Computed values

We ran hybrid DFT (HSE06) on KLi2F3 in Immm and found that its cell volume per atom is 11.6 Å^3/atom.
In experiments on unstrained AgAlSe2 (I-42d), the volume is 23.83 Å³/atom (diffraction). We ran DFT (PBEsol) on AgAlSe2 in P3m1 (-0.5% biaxial strain in the (0001) plane) and found that its cell volume per atom is 20.7 Å^3/atom.
When GaAl2BN4 in I-4 is calculated with DFT (PBEsol), the cell volume per atom is 9.4 Å^3/atom.
When CeCuAl3 in Fmm2 is calculated with DFT (PBEsol), the cell volume per atom is 18.4 Å^3/atom.
We ran PET-MAD-S 1.6 (machine-learned potential) on Na3TaSe2Po2 in Fmm2 and found that its cell volume per atom is 30.3 Å^3/atom.
We ran PET-OMAD-S+D3(BJ) (machine-learned potential) on ordered Ba0.25Sr0.5Ca0.25Se in P2/m and found that its cell volume per atom is 28.9 Å^3/atom.
When InGaBP3 in P63mc is calculated with hybrid DFT (HSE06), the cell volume per atom is 19.0 Å^3/atom.
When Ti3SnO8 in C222 is calculated with AM05, the cell volume per atom is 12.2 Å^3/atom.
We ran MACE-MPA-0+D3(BJ) (machine-learned potential) on MgIn2SnAs4 in I-42m (at 0.5 GPa) and found that its cell volume per atom is 27.9 Å^3/atom.
As measured, unstrained FeB (Pnma) has a volume of 8.23 Å³/atom (300 K, diffraction). We ran DFT-LDA on FeB in P-6m2 (+0.75% biaxial strain in the (11-20) plane) and found that its cell volume per atom is 7.8 Å^3/atom.
We ran hybrid DFT (HSE06) on ordered Mg0.4Zn0.6S0.8Te0.2 in R3m and found that its cell volume per atom is 22.8 Å^3/atom.
When Ag3Ga in Pm-3m (-0.8% biaxial strain in the (111) plane) is calculated with hybrid DFT (HSE06), the cell volume per atom is 17.1 Å^3/atom.
We ran DFT (r2SCAN) on NiPt2Rh in P4/mmm and found that its cell volume per atom is 13.9 Å^3/atom.
We ran DFT (r2SCAN) on ordered Ga0.25Al0.75N in P3m1 (-0.75% uniaxial strain along [0001]) and found that its cell volume per atom is 10.6 Å^3/atom.
We ran PET-MAD-S 1.6 (machine-learned potential) on NaAlAsH in P63mc (at 9 GPa) and found that its cell volume per atom is 15.5 Å^3/atom.
When LiYRhP in F-43m is calculated with PET-MAD-S 1.6 (machine-learned potential), the cell volume per atom is 15.9 Å^3/atom.
We ran OFR2 on VW in Cmme and found that its cell volume per atom is 14.5 Å^3/atom.
We ran DFT (PBEsol) on YCo2BSi in I4mm and found that its cell volume per atom is 12.6 Å^3/atom.
We ran SevenNet-l3i5 (machine-learned potential) on YNiHgSi2 in I-4m2 and found that its cell volume per atom is 17.8 Å^3/atom.
When TiPSe in Immm is calculated with DFT (PBEsol), the cell volume per atom is 16.0 Å^3/atom.
We ran SevenNet-0+D3(BJ) (machine-learned potential) on Na3ScP2O8 in C2/m and found that its cell volume per atom is 11.8 Å^3/atom.
When PdIr2Si2 in P-3m1 is calculated with r²SCAN+rVV10, the cell volume per atom is 14.4 Å^3/atom.
Experimentally, unstrained Mn4N (Pm-3m) has a volume of 11.57 Å³/atom (diffraction). When antiperovskite Mn4N in Pm-3m (+1% uniaxial strain along [001]) is calculated with DFT (PBEsol) (remark: doubtful), the cell volume per atom is 10.1 Å^3/atom.
When unstrained V2MoO8 (Cmm2) is measured, the volume is 13.18 Å³/atom (diffraction). When V2MoO8 in Cmm2 (+2% biaxial strain in the (001) plane) is calculated with CHGNet 0.3.0 (machine-learned potential), the cell volume per atom is 13.8 Å^3/atom.